DFT results

* skippenite (Bi₂Se₂Te) [R3̄m]: GW (G0W0@r2SCAN) calculated VBM–CBM gap 1.10 eV; vs measured: Bi2Se2Te (alloy, R-3m): band gap 0.25 eV (ARPES at 10-80 K)
* vanadyl phosphate [P4/nmm], started as P4/n: HSE (remark: doubtful: it relaxed to a cell whose proportions differ from the given one's by over 8%) calculated VBM–CBM gap 3.14 eV
* Cu4 Nb2 Ti3 [P3̄m1]: HSE calculated VBM–CBM gap 0.00 eV
* BeCu2PbSe4 [I-42m]: HSE calculated VBM–CBM gap 0.00 eV
* C54 titanium disilicide [Fddd]: SCAN calculated VBM–CBM gap 0.00 eV; vs measured: band gap 0 eV (a metal, no gap)
* S1 Sn2 Te1 [P4/mmm], on the lattice of Pb2STe: HSE calculated VBM–CBM gap 0.25 eV
* Ag2 As1 In1 S4 [Ama2]: AM05 (remark: doubtful: the cells may differ in a second way, such as a distortion that only some of them made, so their differences needn't come from the stated change) calculated VBM–CBM gap 1.43 eV
* Se1 Te1 Zr1 [C2/m], +1.6% uniaxial strain along [010], other dimensions held: r2SCAN+D3(BJ) (remark: doubtful: the gap is so narrow that the bands may be crossed or inverted) calculated VBM–CBM gap 0.10 eV
* S10 Sn4 Zr1 [P3̄m1]: rev-vdW-DF2 calculated VBM–CBM gap 0.93 eV
* monoclinic NbTe2 [C2/m], +1.5% biaxial strain in the (010) plane: r²SCAN calculated VBM–CBM gap 0.00 eV; vs measured: unstrained NbTe2 (C2/m): band gap 0 eV (a metal, no gap)
* O12 Sc6 W1 [R3̄], -1% uniaxial strain along [1-100]: SCAN0 calculated VBM–CBM gap 5.74 eV
* scandium nitride [P4₂/mnm], on the lattice of GaN: GGA-PBEsol calculated VBM–CBM gap 1.48 eV; vs measured: unstrained ScN (rock salt, Fm-3m): band gap 1.2 eV (ARPES)
* MnAl2Ge [Cmcm], +3% biaxial strain in the (010) plane: GGA-PBEsol calculated VBM–CBM gap 0.00 eV
* Cu1 P1 Pd1 Te2 [Cmc2₁]: HSE calculated VBM–CBM gap 0.00 eV
* Cu7Ag2 [P-31m]: WC calculated VBM–CBM gap 0.00 eV
* Er1 Rb1 S2 [R3̄m], at 6 GPa: GGA-PBEsol calculated VBM–CBM gap 0.00 eV